| formula | symmetry | observed | theory | calculated band gap E_g [eV] |
|---|---|---|---|---|
| BiSc6S4 | Cmcm | - | DFT-r2SCAN | 0.00 |
| InGa7N8 | Cm | - | DFT-r2SCAN | 1.87 |
| ordered PbTe0.5Se0.5 | R-3m | PbTe0.5Se0.5 (alloy, Fm-3m): band gap = 0.3 eV (300 K, optical gap) | DFT-HSE06 | 0.95 |
| beta-Zr2O(PO4)2 | - | - | DD-RSH-CAM with spin-orbit coupling | 8.12 |
| larnite (Ca2SiO4) | - | - | DD-r²SCANH | 8.47 |
| ordered AgGaSe0.5S1.5 | C2 | - | DD-r²SCANH with spin-orbit coupling | 2.33 |
| ordered CuBTe0.5S1.5 | C2 | - | DFT-HSE06 | 2.10 |
| CaZnSi3O8 | P-1 | - | DFT-HSE06 | 6.08 |